| crystal | space group | case | functional | result | measured |
|---|---|---|---|---|---|
| N4 Ti3 Zr1 | Pm$\bar{3}$m, #221 | molybdenum dopant on a zirconium site (Mo$_{\mathrm{Zr}}$), 1 of 4 replaced | r2SCAN meta-GGA | electronic DOS in a window of about ±0.4 eV centered on the Fermi energy 0.433 states/eV per atom | - |
| sylvite (potassium chloride) | - | selenium dopant on a chlorine site (Se$_{\mathrm{Cl}}$), 1 of 16 replaced | B3LYP | calculated max. energy gap near E$_{F}$ 3.514 eV; calculated HOMO-LUMO gap 1.813 eV; total spin magnetic moment of the cell 1 Bohr magnetons; maximum spin magnetic moment on a single atom 0.516 Bohr magnetons | undoped KCl (rock salt, Fm-3m): band gap = 8.7 eV (mostly low-temperature values) |
| C6 Hf1 Si3 Ti2 | P31m, #157 | neutral titanium vacancy (V$_{\mathrm{Ti}}$), 36-atom simulation cell | r2SCAN meta-GGA | average outward displacement of the defect's nearest neighbors -0.008 angstrom; maximum change in position of a host atom 0.240 angstrom | - |
| Al1 In1 P2 | P$\bar{4}$m2, #115 | silicon dopant on an aluminum site (Si$_{\mathrm{Al}}$), 1 of 8 replaced | DFT (PBE) | calculated max. energy gap near E$_{F}$ 1.385 eV; calculated HOMO-LUMO gap 0.000 eV | Al0.5In0.5P (alloy, F-43m): smallest direct gap = 2.69 eV (film, 5 K) |
| Bi1 S3 Sb3 Te3 | - | neutral sulfur vacancy (V$_{\mathrm{S}}$) (next to 1 Bi and 2 Sb) in a sheet, 20-atom simulation cell | HSE06@PBE | calculated max. energy gap near E$_{F}$ 0.540 eV; calculated HOMO-LUMO gap 0.260 eV | - |
| Ga2PAs | C2/m | - | HSE06@PBE | calculated band gap 1.0 eV | GaP0.5As0.5 (alloy, F-43m): band gap = 2.05 eV |
| In4 S1 Se3 | C2/m, #12 | 2D form, 2 ML | PBEsol+D3 | electron affinity 4.5 eV | - |
| Hg1 S3 Zn2 | P6$_{3}$mc, #186 | - | DFT (PBE) | a-axis lattice constant 3.954 angstrom; unit-cell parameter c 19.69 angstrom | - |